Task: estimate the r2SCAN+D4 result for Al4AgLi3O8 (R-3m, rhombohedral).
Answer: lowest zone-centre optic mode frequency (negative when imaginary) -121.6 cm⁻¹, relative permittivity ε_r (electronic contribution, averaged over directions) 3.274, static refractive index n(0) averaged over directions 1.810 and signed birefringence (n_ε − n_ω) 0.000

Task: estimate the PBEsol result for Al5CoRh4 (P4/mmm, tetragonal).
Answer: E_f -0.99 eV atom⁻¹

Q: What does GFN1-xTB (tight binding) give for ReW8 (I4/mmm, tetragonal)?
A: The elastic stiffness c44 is 144.1 GPa, the Poisson's ratio (Voigt–Reuss–Hill average) is 0.303, the isotropic aggregate V_P is 4.812 km s⁻¹, the polycrystalline transverse sound velocity is 2.556 km s⁻¹ and the Debye characteristic temperature from elastic data is 330.8 K.

Task: estimate the PET-OMat-S (machine-learned potential) result for Cu2ZnGeS3Te (P1) (P1 order with 42% unlike pairs).
Answer: E_f -0.36 eV atom⁻¹

Q: What does r²SCAN give for SnAu2Sb (P4/mmm, tetragonal) (uniaxial strain ∥ [110]: +1.6%, transverse dimensions constant)?
A: The mean nearest-neighbour (NN) spacing is 2.848 Å, the smallest first-neighbour distance of tin is 2.848 Å and the maximum first-shell bond length around tin is 2.894 Å.

Task: estimate the PET-MAD-S 1.6 (machine-learned potential) result for sodium hexafluorostannate (P-31m, trigonal).
Answer: elastic stiffness c44 40.94 GPa, Poisson's ratio (Voigt–Reuss–Hill average) 0.283, isotropic aggregate V_P 4.641 km s⁻¹, polycrystalline transverse sound velocity 2.552 km s⁻¹ and Debye characteristic temperature from elastic data 356.7 K

Task: estimate the HSE06 result for Ni12Zr2Si7 (P-3, trigonal).
Answer: calculated VBM–CBM gap 0.00 eV

Task: estimate the mTASK result for ScCd2LiTe4 (I-42m, tetragonal).
Answer: calculated minimum vertical band gap 2.826 eV

Q: What does vdW-DF-cx give for CuSn3Zn2O6 (Cmm2)?
A: The magnetic moment per atom is 0.00 μ_B/atom.

Task: estimate the PBEsol result for CrPt4Ni3 (I4/mmm) (-3.6% uniaxial strain along [001]).
Answer: electronic DOS in a window of about ±0.2 eV centered on the Fermi energy 1.502 states/eV per atom, spin polarisation near the Fermi level 4.78 %, largest local magnetic moment (spin contribution) 2.096 μB, magnetocrystalline anisotropy energy E_MCA (positive favors an easy axis) -0.293 meV atom⁻¹, magnetocrystalline anisotropy energy per unit volume (positive values favor an easy axis) -3.659 MJ/m³ and orbital part of the moment on the most strongly magnetic element 0.071 μB

Task: estimate the PBEsol result for Ti4SrBa3O10 (I4/mmm, tetragonal).
Answer: E_f -2.98 eV atom⁻¹

Task: estimate the PBEsol result for MoMg6 (Fm-3m).
Answer: lowest zone-centre optic mode frequency (negative when imaginary) 24.92 cm⁻¹

In experiments on unstrained LiO (P63/mmc), the density is 2.26 g/cm³. In experiments on unstrained LiO (P63/mmc), a = 3.164, c = 7.724 Å (diffraction).
Task: estimate the HSE06 result for hexagonal lithium peroxide (P6_3/mmc, hexagonal) ((10-10) plane strained biaxially by -4.5%).
Answer: lattice constant c 7.268 Å, ρ 2.551 g/cm3, mean nearest-neighbour (NN) spacing 1.735 Å, smallest first-neighbour distance of lithium 1.919 Å, maximum first-shell bond length around lithium 2.160 Å and out-of-plane strain ε_⊥ for the (10-10) orientation 2.090 %

Q: What does HSE06 give for Pd2CoTi2Si4 (P-3m1, trigonal) (-0.8% strain applied along the [11-20] axis)?
A: The V/N is 15.3 Å³ per atom.

Q: What does EAM (force field) give for Au8Ni (I4/mmm, tetragonal)?
A: The V/N is 16.4 Å³ per atom.

Q: What does MS-B86bl give for FeCaC (P4/nmm, tetragonal) (remark: doubtful: it includes the strain energy of another functional's geometry)?
A: The E_f is 0.00 eV atom⁻¹.